First-principles data

We ran DFT (r2SCAN) on Co12Ni12IrAu8 (P-3) (remark: the magnetic order is undecided) and found that its magnetic moment per atom is 0.93 μ_B/atom.
We ran r²SCAN+U on the (110) Ca₅Mn₂O₈ surface (Immm) and found that its surface energy is 0.72 J/m^2.
When the (010) Y₁₂Co₅Al surface (Immm) is calculated with DFT (r2SCAN), the r²SCAN adsorption energy E_ads of molecularly adsorbed CH₄ is -0.13 eV.
We ran PBEsol ΔSCF, scaled to measurement on CaGdLuO₄ (Pnma) and found that its estimated E_abs (Ce³⁺, lowest 4f→5d) is 2.52 eV.